Formula	Symmetry	Case	Functional	Remark	Result	lab value
orthorhombic GeSi3	Fmm2	+2% biaxial (100) strain at constant perpendicular cell length	PBE	-	⟨dNN⟩ 2.411 angstrom; smallest first-neighbour distance of germanium 2.437 angstrom; maximum first-shell bond length around germanium 2.494 angstrom	-
tetragonal Re2MoO9	P4/mmm	+2% biaxial (100) strain at constant perpendicular cell length	PBEsol	-	mean biaxial stress (tension positive) 11.93 GPa	-
orthorhombic Pd8PtFe2Mn	Pmm2	-	PBEsol	-	magnetic moment per atom 1.11 μB per atom	-
Ag	Fm-3m	-	LDA	-	avg. Fermi velocity vF 14.17 10⁵ m/s	-
YNiGa3	Cmmm	-	PET-OMat-S (machine-learned potential)	without LO-TO splitting	maximum zone-center phonon frequency (no LO-TO splitting) 258 cm⁻¹	-
tetragonal silver gallium oxide	P4/mmm	-	r²SCAN+rVV10	-	crystallographic density Dx 6.902 g/cc; ⟨dNN⟩ 2.060 angstrom; a-axis length 3.766 angstrom; lattice parameter c 3.555 angstrom; average Ag-site bond length (4 nearest neighbors) 2.590 angstrom	-
titanium dioxide-II	-	under uniaxial strain of +2% in the [010] direction, other dimensions fixed	PBEsol	-	calculated E_gap 2.57 eV	TiO2 (Pbcn): band gap = 3.18 eV (powder, nanostructure, valence-loss EELS and UV-VIS diffuse reflectance)
tetragonal Al2ScYO6	I-42m	-	PBEsol	-	calculated E_gap 3.02 eV	-